First-principles data

Calculations on a sheet of TiS2 with HSE06 yield a theoretical minimum direct band gap of 1.162 eV.

Calculations on cesium hexabromoselenate(IV) in Fm-3m, no. 225 (-2.4% uniaxial strain along [111]) with HSE06@PBE yield a theoretical minimum direct band gap of 3.058 eV.

Calculations on lithium aluminium chloride in P-42c, no. 112 with PBEsol0 yield a theoretical minimum direct band gap of 7.902 eV.

With GW (G₀W₀@LDA), we obtain for antifluorite dirubidium sulfide in Fm-3m, no. 225 (-1% biaxial strain in the (001) plane) a theoretical minimum direct band gap of 3.903 eV.

With HSE06, we obtain for CeOSe in F-43m, no. 216 a theoretical minimum direct band gap of 2.176 eV.

With RPBE, we obtain for ZrSi2O6 in C2, no. 5 (+2% uniaxial strain along [100]) a theoretical minimum direct band gap of 5.342 eV.

With GW (G₀W₀@PBE), we obtain for 2H-stannic sulfide in P-3m1, no. 164 (+1% biaxial strain in the (0001) plane, other dimensions held) a theoretical minimum direct band gap of 2.340 eV. Measurements on unstrained SnS2 (CdI2 type, P-3m1) find a smallest direct gap of 2.88 eV (single crystal, forbidden direct transitions, optical absorption).

With PBE0, we obtain for AlN in F-43m (-2% biaxial strain in the (111) plane) a theoretical minimum direct band gap of 6.252 eV. As measured, AlN (F-43m) has a smallest direct gap of 5.93 eV (film, spectroscopic ellipsometry).

Calculations on InGa2P3 in Imm2, no. 44 with GW (G₀W₀@PBE) yield a theoretical minimum direct band gap of 2.070 eV.

Calculations on rutile germanium(IV) oxide with PBE+D2 yield a theoretical minimum direct band gap of 1.185 eV. In experiments on it, the band gap is 4.68 eV (rutile, 10 K, optical absorption).

With WC, we obtain for In7P5As2 in R3m, no. 160 (+1.2% uniaxial strain along [0001]) a theoretical minimum direct band gap of 0.149 eV.

Calculations on GeSnS3Se in P3m1, no. 156 with HSE06 yield a theoretical minimum direct band gap of 1.169 eV.

Calculations on In2GaAlAs2P2 in Pmm2, no. 25 with HSE06@PBE yield a theoretical minimum direct band gap of 1.659 eV.

With HSE06, we obtain for CdI2-type magnesium diiodide in P-3m1, no. 164 (-2% biaxial strain in the (0001) plane) a theoretical minimum direct band gap of 4.870 eV.

With HSE03, we obtain for CdTaSbO6 in F-43m a theoretical minimum direct band gap of 1.602 eV.

Calculations on TlNaCl2 in P4/mmm, no. 123 with PBEsol yield a theoretical minimum direct band gap of 3.103 eV.